DFT results

* hexagonal IrCuAl<sub>6</sub> [P-6m2, hexagonal], at 6 GPa: PBE lattice constant a 4.272 Å, lattice constant c 7.541 Å, density 5.820 g/cm³, mean distance to the nearest neighbour 2.467 Å, shortest distance from Ir to its first shell of neighbours 2.466 Å, longest distance from Ir to its first shell of neighbours 2.795 Å
* Pt2SeTe3 [Pm]: r2SCAN volume 25 Å³ per atom
* corundum-type dititanium trioxide, -0.5% biaxial strain in the (10-10) plane: PBEsol volume 10 Å³ per atom [experimental value: unstrained Ti2O3 (R-3c): volume 10.53 Å³/atom (diffraction)]
* orthorhombic La<sub>2</sub>CdGe [Amm2, orthorhombic]: r2SCAN (remark: doubtful: it includes the strain energy of another functional's geometry) formation energy -0.6 eV per atom